DFT (PBEsol) gives MgNb2O6 in P21/c a bulk modulus of 113 GPa.
PET-OMat-S (machine-learned potential) predicts that rhombohedral CuCoRu2 in R-3m has a bulk modulus of 206 GPa.
MACE-MPA-0 (machine-learned potential) gives hexagonal Nb5HfN6 in P-6m2 a bulk modulus of 343 GPa.
hybrid DFT (HSE06) gives MgHfIrZn in F-43m a bulk modulus of 142 GPa.
PET-OMat-S (machine-learned potential) gives orthorhombic Ni2LiAsP in Cmcm a bulk modulus of 98 GPa.
PET-OMAD-S (machine-learned potential) gives calcite-type ScBO3 in R-3c a bulk modulus of 167 GPa. Experiment gives it a bulk modulus of 166 GPa (synchrotron powder XRD in a diamond anvil cell at room temperature).
SevenNet-0 (machine-learned potential) gives Sn2CGe in Fmm2 a bulk modulus of 31 GPa.
DFT (PBEsol) predicts that YRuPdSi2 in I-4m2 has a bulk modulus of 161 GPa.
vdW-DF predicts that rhombohedral Bi2AuGa in R3m has a bulk modulus of 33 GPa.
vdW-DF-cx gives tetragonal InAu2Ca in P4/mmm a bulk modulus of 76 GPa.
DFT (PBEsol) gives rhombohedral In2AgBa in R3m a bulk modulus of 41 GPa.
DFT (PBEsol) gives SrPdAu4 in F-43m a bulk modulus of 119 GPa.
DFT (PBEsol) gives orthorhombic MoTa7 in Cmmm a bulk modulus of 215 GPa.
PET-OMAD-S (machine-learned potential) gives monoclinic BaCO3 in P21/m a bulk modulus of 51 GPa. In the lab, BaCO3 (witherite, Pnma) shows a bulk modulus of 50.4 GPa (single crystal, 298 K, high-pressure X-ray diffraction).
PET-OMAD-S (machine-learned potential) predicts that hexagonal Al6ScY2 in P6/mmm has a bulk modulus of 73 GPa.
DFT (PBEsol) predicts that tetragonal Ir2Ti2Ca in I4/mmm has a bulk modulus of 138 GPa.
SevenNet-0 (machine-learned potential) predicts that tetragonal Ni2ScYMg in I-4m2 has a bulk modulus of 82 GPa.
EAM (force field) predicts that Co2PtNi in I4/mmm has a bulk modulus of 196 GPa.
DFT (PBEsol) gives tetragonal AlCu2AgS4 in I-42m a bulk modulus of 86 GPa.
PET-OMAD-S (machine-learned potential) predicts that cubic NiV3 in Pm-3n has a bulk modulus of 201 GPa.
DFT (PBEsol) gives MgY3GaSi in I4/mmm a bulk modulus of 61 GPa.
PET-MAD-S 1.6+D3(BJ) (machine-learned potential) gives Hg3MgSeTe3 in Pmm2 a bulk modulus of 41 GPa.
PET-OMAD-S (machine-learned potential) gives rhombohedral Zn2Cd2S3Se in R3m a bulk modulus of 63 GPa.
PET-MAD-S 1.6 (machine-learned potential) gives ScRhPtSn in I-4m2 a bulk modulus of 145 GPa.
PET-OMAD-S+D3(BJ) (machine-learned potential) predicts that BaTiAsPS8 in P3 has a bulk modulus of 41 GPa.
SevenNet-0 (machine-learned potential) gives rhombohedral PdY2Te in R-3m a bulk modulus of 66 GPa.
PET-OMAD-S (machine-learned potential) gives Ca3PCl3 in Pm-3m a bulk modulus of 44 GPa.
PET-MAD-S 1.6 (machine-learned potential) predicts that Cs2CdBr in Cmcm has a bulk modulus of 8 GPa.
PET-MAD-S 1.6 (machine-learned potential) gives tetragonal Cs2SeI4 in I4/mmm a bulk modulus of 8 GPa.
DFT (PBEsol) predicts that cubic Rb2CsP in Fm-3m has a bulk modulus of 16 GPa.
PET-OMAD-S (machine-learned potential) predicts that tetragonal Pb2CdBeP4 in I-4 has a bulk modulus of 61 GPa.
PBE0 gives cubic ZrSi5N8 in F-43m a bulk modulus of 290 GPa.